Calculated properties

In experiments on NbB2 (P6/mmm), the formation enthalpy is -198 kJ/mol (298 K, calorimetry). r²SCAN gives NbB2 (P63/mmc) a ΔHf of -0.69 eV/atom.
r²SCAN+SOC predicts that Cs2PbF6 (P-3m1) (remark: doubtful: it includes the strain energy of another functional's geometry) has a ΔHf of -2.62 eV/atom.
r²SCAN gives La5IrGa2 (Pbam) a ΔHf of -0.63 eV/atom.
HSE06 gives HfSc3Zn2Al6 (R3m) (remark: doubtful: it includes the strain energy of another functional's geometry) a ΔHf of -0.48 eV/atom.
BLYP predicts that BaSr2TaN3 (Amm2) (remark: doubtful: it includes the strain energy of another functional's geometry) has a ΔHf of -1.26 eV/atom.
MACE-MPA-0 (machine-learned potential) gives Na2Li2IrO4 (C2/m) a ΔHf of -1.51 eV/atom.
r²SCAN+SOC predicts that SnGe3 (R-3) (remark: doubtful: it includes the strain energy of another functional's geometry) has a ΔHf of 0.16 eV/atom.
r²SCAN+rVV10 predicts that Sc4Co2Au (R-3m) has a ΔHf of -0.33 eV/atom.
LDA gives ordered Sn0.5Ge0.5Te (R3m) (remark: doubtful: it includes the strain energy of another functional's geometry) a ΔHf of -0.10 eV/atom.
r²SCAN gives Ag8In2Ga (C2/m) a ΔHf of -0.02 eV/atom.
PET-OMat-S (machine-learned potential) predicts that HfAg (P4/nmm) has a ΔHf of -0.14 eV/atom.
GAM predicts that RaPbTeO6 (P312) (remark: doubtful: it includes the strain energy of another functional's geometry) has a ΔHf of -1.31 eV/atom.
PBEsol gives Ti2W2Co3PtSi8 (C2/m) a ΔHf of -0.44 eV/atom.
r²SCAN gives Sn6SiGe7 (R3m) a ΔHf of 0.09 eV/atom.
r²SCAN predicts that Hf3ZrC2N2 (R3m) has a ΔHf of -1.58 eV/atom.
MACE-MPA-0 (machine-learned potential) gives ScNiPt4 (Cmmm) a ΔHf of -0.52 eV/atom.
HSE06 predicts that Hf3RhCu2 (P4/mmm) (remark: doubtful: it includes the strain energy of another functional's geometry) has a ΔHf of -0.36 eV/atom.
PBEsol gives KAg2SbSe4 (I-42m) a ΔHf of -0.31 eV/atom.
SCAN gives K2Pt (Fm-3m) (remark: doubtful: it includes the strain energy of another functional's geometry) a ΔHf of -0.04 eV/atom.
LDA predicts that Sc4Ni3PtSe14 (R-3m) (remark: doubtful: it includes the strain energy of another functional's geometry) has a ΔHf of -0.85 eV/atom.
PET-MAD-S 1.6 (machine-learned potential) predicts that ordered Sb3Te0.5Se1.5 (Pm) has a ΔHf of -0.12 eV/atom.
HSE06 predicts that HgZnSTe (Cm) has a ΔHf of -0.43 eV/atom.
PBEsol predicts that Ga6AlN7 (I-4m2) has a ΔHf of -0.70 eV/atom.
PBEsol predicts that Ca3Au6Si2Ge4 (Fmm2) has a ΔHf of -0.51 eV/atom.